AM05 gives 4H-zinc sulphide a hole conductivity effective mass (directional harmonic mean) of 0.406 mₑ. In the lab, ZnS (wurtzite, P63mc) shows a hole mass of 0.6 m_e.

PW91 gives calcite-type zinc carbonate a hole conductivity effective mass (directional harmonic mean) of 1.671 mₑ.

PBEsol predicts that InGaSe2 in Pmn21, orthorhombic has a hole conductivity effective mass (directional harmonic mean) of 0.447 mₑ.

PBEsol predicts that MgCdSi2As2P2 in P-4, tetragonal (periodic 2/2 multilayer) has a hole conductivity effective mass (directional harmonic mean) of 0.270 mₑ.

PBEsol gives Zn4S2TeSe in P-4m2, tetragonal (periodic 2/2 multilayer) a hole conductivity effective mass (directional harmonic mean) of 0.307 mₑ.

r2SCAN gives Zr2GeSiO8 in I-4, tetragonal a hole conductivity effective mass (directional harmonic mean) of 1.558 mₑ.

rev-vdW-DF2 gives SnPtSe2S2 in P2/m, monoclinic (periodic 4/4 multilayer) a hole conductivity effective mass (directional harmonic mean) of 0.487 mₑ.

r2SCAN predicts that WS2 in P63/mmc has a hole conductivity effective mass (directional harmonic mean) of 0.602 mₑ. In experiments on WS2 (single-layer 2H, P63/mmc), the hole mass is 0.45 m_e (monolayer, doped, 85 K, ARPES).